Computed values

optPBE-vdW predicts that orthorhombic CePdIn2 in Cmcm has a magnetic moment per atom of 0.19 μ_B/atom. Experiment gives it a saturation moment per atom of 0.4 μB (powder, 4.2 K, Faraday balance).